DFT results

Compound	Symmetry	Case	Functional	Remark	Theoretical direct band gap [eV]	expt.
Li<sub>9</sub>P<sub>2</sub>N	R-3m	-3% isotropic strain within the (10-10) plane	HSE06@PBE	-	2.415	-
ScIn3N4	Pm-3m	-2.4% uniaxial strain along [111]	GGA-PBE	doubtful: the gap is so narrow that the bands may be crossed or inverted	0.435	-
Pb<sub>2</sub>ZrSnO<sub>6</sub>	Amm2	external pressure of 9 GPa	GLLB-SC	-	4.683	-
ordered GaTe0.25Se0.25S0.5	Pm, no. 6	-	HSE06@PBE	-	2.139	-
CaCo2HfO6	R32	-	GGA-PBEsol	-	0.341	-
Zn<sub>2</sub>GaSc<sub>3</sub>O<sub>8</sub>	R-3m	-	HSEsol	-	4.657	-
h-MgO	P63/mmc	+2.25% uniaxial strain along [0001]	HSE06@PBE	-	4.752	unstrained MgO (rock-salt, Fm-3m): band gap 8.0 eV (approximate value)
PbO	Pmn21	-	HSE06@PBE	-	2.689	PbO (P4/nmm): smallest direct gap 2.84 eV (300 K, optical absorption)
Ge2BiSbS5	Cm	-1.5% uniaxial strain along [001], other dimensions held	r²SCAN	-	0.503	-
ordered Ge<sub>0.5</sub>Sn<sub>0.5</sub>Se<sub>2</sub>	-	freestanding sheet, biaxial in-plane strain ε = +1.6%	PBE0@PBE	-	1.664	-
InS	-	freestanding sheet, biaxial in-plane strain ε = -0.5%	HSE06@PBE	-	3.008	-
In<sub>6</sub>WO<sub>12</sub>	R-3	+0.75% isotropic strain within the (0001) plane	HSE06@PBE	-	3.703	-
Au<sub>6</sub>GaAlF<sub>12</sub>	R-3m	external pressure of 5 GPa	HSE06@PBE	-	1.213	-
BaCaTi<sub>2</sub>O<sub>6</sub>	Fm-3m	-	HSE	-	3.208	-
BaSrTi<sub>2</sub>O<sub>6</sub>	Amm2	-	B3LYP	-	3.787	BaSrTi2O6 (alloy, Pm-3m): smallest direct gap 3.96 eV (film, optical transmittance)
Ba<sub>2</sub>SrTi<sub>3</sub>O<sub>9</sub>	Cmmm	uniaxial [100] strain of +2.4%, laterally clamped	AM05	-	1.846	-
PtPdF<sub>8</sub>	C2	under uniaxial strain of +0.5% in the [100] direction	GGA-PBEsol	-	0.716	-
Ge	P43212	-1.2% uniaxial strain along [110]	GLLB-SC	-	0.434	-
ordered Hf<sub>0.5</sub>Ti<sub>0.5</sub>O<sub>2</sub>	P-4m2	using the HfZrO<sub>4</sub> cell parameters	PBE0	-	4.529	-
ordered In<sub>0.5</sub>Ga<sub>0.5</sub>N	P6<sub>3</sub>mc	external pressure of 2 GPa	GGA-PBEsol	-	0.247	In0.5Ga0.5N (alloy, wurtzite, P63mc): band gap 1.75 eV (film, 295 K, optical absorption)
vacancy-ordered double perovskite Cs<sub>2</sub>SnCl<sub>6</sub>	Fm-3m	-	HSEsol	-	3.908	band gap 3.9 eV (vacancy-ordered double perovskite)
SnGe<sub>2</sub>SiO<sub>8</sub>	Pmmm	-	mBJ	-	3.057	-
ZrSiO4	I41/amd	+1.5% biaxial strain in the (100) plane	HSE06@PBE	-	7.058	-
Hf2ZrTiO8	P-42m	-	revPBE	-	3.304	-